Simulation summary

- Ta2VRh (P4/mmm, No. 123): HSE06 cell volume per atom 16 Å³ per atom
- TiCo7 (Fm-3m): r2SCAN+rVV10 (remark: doubtful) cell volume per atom 11 Å³ per atom
- PtAl7 (C2/m, No. 12): PET-OMat-S (machine-learned potential) cell volume per atom 16 Å³ per atom
- B2 PdIn, -1% biaxial strain parallel to (111): HSE06 cell volume per atom 17 Å³ per atom
- ordered Fe2Al0.5Ga0.5B2 (C2/m, No. 12): SevenNet-l3i5 (machine-learned potential) cell volume per atom 10 Å³ per atom
- InAl7N5As3 (Pm): HSEsol cell volume per atom 15 Å³ per atom
- Pb2CdSnTe4 (R-3m, No. 166): PBEsol cell volume per atom 31 Å³ per atom
- ordered GaP0.2As0.8 (I-4m2, No. 119): r2SCAN cell volume per atom 22 Å³ per atom
- Mg3BN3 (P4/mmm, No. 123), +1.5% biaxial strain parallel to (001): vdW-DF-cx cell volume per atom 11 Å³ per atom [lab value: unstrained Mg3BN3 (P63/mmc): volume 12.46 Å³/atom (diffraction)]
- BeZnS2 (P-4m2, No. 115), +1.5% biaxial strain parallel to (001): WC cell volume per atom 17 Å³ per atom
- SrCaO2 (I41/amd): PBEsol+D3(BJ) cell volume per atom 15 Å³ per atom
- Ca3InO (Pm-3m, No. 221): rMS-RPBEl cell volume per atom 24 Å³ per atom
- AlB2-type BaGa2 (P6/mmm): PBEsol cell volume per atom 28 Å³ per atom
- HfRuNiAl (F-43m, No. 216): HSE06 cell volume per atom 15 Å³ per atom
- CdZn7Te8 (P3m1): r2SCAN+D3(BJ) cell volume per atom 29 Å³ per atom
- ordered Sn0.1Si0.4Ge0.5 (Imm2, No. 44): r2SCAN+SOC cell volume per atom 23 Å³ per atom